DFT results

With r²SCAN+D3(BJ), we obtain for Bi$_{6}$Se$_{4}$S$_{2}$Te$_{3}$ [No. 8] a volume of 30.2 Å³ per atom.

With PET-OMat-S+D3(BJ) (machine-learned potential), we obtain for As$_{2}$O$_{3}$ (arsenic trioxide) [No. 114] a volume of 15.9 Å³ per atom. Measurements on As2O3 (P21/c) find a volume of 15.41 Å³/atom (diffraction).

With r²SCAN+rVV10, we obtain for ZrMo3S2Te6 [P3m1] a volume of 24.5 Å³ per atom.

Calculations on C7H7NO3S [P-1] with PET-MAD-S 1.6+D3(BJ) (machine-learned potential) yield a volume of 9.8 Å³ per atom. Experimentally, it has a volume of 10.10 Å³/atom (120 K, diffraction).

Calculations on η2-AlCu [No. 12] ((001)-plane biaxial strain: +0.75%) with r2SCAN yield a volume of 13.8 Å³ per atom. Experiment gives unstrained AlCu (C2/m) a volume of 14.03 Å³/atom (diffraction).

Calculations on ordered Mg$_{0.25}$Cd$_{0.25}$Zn$_{0.5}$Se$_{0.5}$S$_{0.5}$ [No. 8] with HISS+SOC yield a volume of 23.2 Å³ per atom.

With MACE-MPA-0 (machine-learned potential), we obtain for CaZnCdWO$_{6}$ [No. 146] a volume of 13.2 Å³ per atom.

Calculations on alpha-ThSi2-type lanthanum disilicide [No. 141] with r²SCAN+D3(BJ) yield a volume of 21.4 Å³ per atom.

With PBEsol, we obtain for TiMo$_{3}$Si$_{2}$C$_{6}$ [No. 156] a volume of 11.8 Å³ per atom.

With MACE-MPA-0+D3(BJ) (machine-learned potential), we obtain for SrPbBi$_{4}$O$_{8}$ [No. 8] a volume of 18.2 Å³ per atom.

Calculations on Ir4ZnGa3 [R-3m] with PBEsol yield a volume of 13.6 Å³ per atom.

With MACE-MPA-0 (machine-learned potential), we obtain for KNaPuCl$_{6}$ [No. 8] a volume of 33.8 Å³ per atom.

Calculations on CaTiGe$_{2}$O$_{7}$ [No. 5] ((001)-plane biaxial strain: +1%) with r2SCAN yield a volume of 12.6 Å³ per atom.

With PET-OMat-S (machine-learned potential), we obtain for Ca$_{3}$Cu$_{7}$MgZn [No. 166] (ordering with R$\bar{3}$m symmetry, 0% of pairs unlike) a volume of 17.4 Å³ per atom.

With PET-OMat-S (machine-learned potential), we obtain for Cu2HgSnS2Se2 [P1] (at 4 GPa) a volume of 22.2 Å³ per atom.

Calculations on HgI (mercurous iodide) [No. 139] (at 1 gigapascals) with rev-vdW-DF2 yield a volume of 33.7 Å³ per atom. In the lab, HgI (I4/mmm) at ambient pressure shows a volume of 34.92 Å³/atom (150 K, diffraction).

Calculations on TiAu$_{4}$ [No. 87] ([110] axis strained uniaxially by +3%) with SevenNet-0 (machine-learned potential) yield a volume of 17.6 Å³ per atom.

With PBEsol, we obtain for ordered MgSn$_{0.5}$Si$_{0.5}$N$_{2}$ [No. 82] a volume of 12.2 Å³ per atom.

With SevenNet-l3i5 (machine-learned potential), we obtain for LaIr$_{2}$Al$_{2}$ [No. 139] a volume of 19.2 Å³ per atom.

Calculations on Ir$_{2}$CuAl$_{4}$ [No. 166] with r2SCAN yield a volume of 14.6 Å³ per atom.

Calculations on UCr$_{2}$ [No. 227] with r2SCAN yield a volume of 14.6 Å³ per atom.

With PBEsol, we obtain for Al$_{4}$N$_{2}$AsSb [No. 115] a volume of 16.6 Å³ per atom.

With PBEsol, we obtain for Pd2CuSn [P4/mmm] a volume of 15.1 Å³ per atom.

With HSE06, we obtain for Sr$_{2}$AuGa [No. 38] a volume of 31.3 Å³ per atom.